First-principles data

Calculations on the (11-1) surface plane of AlGa2AsS3 (space group Cm, No. 8) with r2SCAN+rVV10 yield a surface energy σ of 0.75 J/m^2.
Calculations on FeB-type CuY with r2SCAN yield an incompressibility of 72 GPa. In experiments on CuY (Pm-3m), the bulk modulus is 70.5 GPa (single crystal, from single-crystal elastic constants).
With DD-RSH-CAM with spin-orbit coupling, we obtain for RbScTe2 (space group R-3m) a calculated smallest vertical gap relative to the band gap E_g, both from DD-RSH-CAM of 0.72 eV.
With r2SCAN, we obtain for the (20-1) surface plane of Sr4LaO10B3 (space group Cm, No. 8) a surface energy σ of 0.66 J/m^2.
Calculations on alpha-BaZn2As2 (space group Pnma) with r2SCAN+rVV10 yield a rigidity modulus of 36 GPa and an elastic modulus of 91 GPa.
With r2SCAN+U, we obtain for the (100) surface plane of orthorhombic lanthanum iron oxide an ionisation energy of 5.69 eV.
With r2SCAN, we obtain for magnesium methanide (space group Fm-3m, No. 225) an enthalpy of formation of 0.16 eV/atom.
With r2SCAN+rVV10, we obtain for barium gallium telluride (BaGa2Te4) (space group P4/nbm, No. 125) a rigidity modulus of 15 GPa and an elastic modulus of 38 GPa.